GGA-PBE predicts that an Al substitutional on Si (Al_Si) (next to 4 Si) in ordered Si0.5Ge0.5 (space group P-6m2) (1/36 substitution) has a lattice parameter along the a axis of 3.949 Å, a c-axis length of 13.07 Å, a ⟨dNN⟩ (dopant site, 4-fold coordination) of 2.453 Å and a relative change in mean atomic volume of 0.307 %.

GGA-PBEsol predicts that a (110) slab of Hf6C5 (space group C2/m) (14.0 Å thick layer) has a mean NN distance of 2.189 Å, a film thickness (nucleus to nucleus) of 12.95 Å and a shortest nearest-neighbor distance of 2.089 Å.

GGA-PBE gives a (11-20) slab of CoCu (space group P-6m2) (7.4 Å thick layer) a magnetic moment of 0.82 μB per atom.

GGA-PBE gives In substituting for Zn in CdHgZnS3 (space group P3m1) (under +2% of biaxial strain in the (0001) plane (on the ordered crystal's own axes), 1 in 4) a lattice parameter along the a axis of 4.170 Å, a c-axis length of 10.10 Å, a ⟨dNN⟩ (dopant site, 4-fold coordination) of 2.594 Å and a relative change in mean atomic volume of 1.803 %.

r2SCAN+D4 gives CaMgH4 (space group P21/m) (remark: doubtful: it includes the strain energy of another functional's geometry) an E_f of -0.46 eV atom⁻¹.

GGA-PBEsol predicts that chalcopyrite AgGaSe2 has a volume per atom of 25.0 Å³ per atom. As measured, it has a volume of 24.42 Å³/atom (diffraction).

GGA-PBEsol gives a neutral Si monovacancy (V_Si) (site 2 of 2) in HfZrSi2O8 (space group I-4m2) (36-atom host supercell, chemical potentials taken from the elemental phases) (remark: doubtful: it includes the strain energy of another functional's geometry) a formation energy of 15.12 eV.

GGA-PBEsol gives a P substitutional on O (P_O) in Sc2BiO4Cl (space group P4/mmm) (P doping level: 25%) a ⟨dNN⟩ (dopant site, 2-fold coordination) of 2.713 Å and a relative change in mean atomic volume of 2.572 %.